2H-WSe2, -0.5% biaxial strain in the (0001) plane by HSE06@PBE -> computed band gap 1.27 eV; vs measured: unstrained WSe2 (2H, P63/mmc): band gap 1.2 eV
W2S3Se (space group P-3m1) by HSE06@PBE -> computed band gap 1.09 eV
GeSn3O4 (space group P4mm), on the lattice of CdSn3O4 by r2SCAN meta-GGA -> computed band gap 1.10 eV
Pd5NiGe3 (space group Amm2), +3.6% uniaxial strain along [010] by DFT (PBE) -> computed band gap 0.00 eV
rock-salt LaAs, -1.5% biaxial strain in the (110) plane, other dimensions held by DFT (PBE) -> computed band gap 0.00 eV
InBN2 (space group Pmm2) by HSE06@PBE -> computed band gap 1.38 eV
KRbCu2O3 (space group R-3m), on the lattice of KRbSn2O3 by HSEsol -> computed band gap 0.00 eV
orthorhombic GeS by GLLB-SC -> computed band gap 1.88 eV; vs measured: band gap 1.74 eV (orthorhombic, 4.2 K)
SrPbTi2O6 (space group Fm-3m), on the lattice of SrCaTi2O6 by HSE06 hybrid DFT -> computed band gap 3.11 eV; vs measured: Pb0.5Sr0.5TiO3 (alloy): optical gap 3.55 eV (film)
Bi3SbS6, sheet by HSE06@PBE -> computed band gap 1.44 eV
AlSn (space group P6_3/mmc) by DFT-LDA -> computed band gap 0.00 eV
β-ZrNCl by HSE06 hybrid DFT -> computed band gap 2.75 eV; vs measured: band gap 2.5 eV